Simulation summary

ordered Sr0.5Ca0.5O2 in No. 12 was studied in r²SCANh, where its enthalpy of formation equals -2.06 eV per atom.

Within r²SCAN+U, CaLaFeWO6 in No. 1 is found to have an enthalpy of formation of -2.76 eV per atom.

In the lab, NiSe2 (Pa-3) shows a formation enthalpy of -109 kJ/mol, or -0.376 eV per atom (give or take 0.044, at 298 K). marcasite-type nickel diselenide in No. 58 was studied in DFT-r2SCAN, where its enthalpy of formation equals -0.32 eV per atom.

When MgTiO3 (R-3) is measured, the formation enthalpy is -1572 kJ/mol (powder, 298 K, quoted from thermochemical tables). Within optB86b-vdW, geikielite (magnesium titanium trioxide) in No. 148 is found to have an enthalpy of formation of -3.16 eV per atom.